DFT results

| Formula | Space group | Case | lab value | Theory | Result |
|---|---|---|---|---|---|
| NbTaSr₄N₂O₆ | #38 | - | - | DFT-HSE06 | calculated E_g (direct) 1.891 eV; median of the energy distribution of optical transitions 8.533 eV |
| K2PtCl6-type rubidium hexachlorotellurate | - | - | volume 29.77 Å³/atom (diffraction) | DFT-r2SCAN | mean atomic volume 30.2 Å3/atom |
| MoRb₂OCl₅ | #107 | +1% (110) biaxial strain | - | SevenNet-l3i5 (machine-learned potential) | energy relative to the unstrained structure 0.283 meV/atom; mean in-plane stress σ_∥ (positive = tensile) 0.150 GPa |
| AgCo₄ | #166 | - | - | DFT-PBEsol | mean atomic volume 11.8 Å3/atom |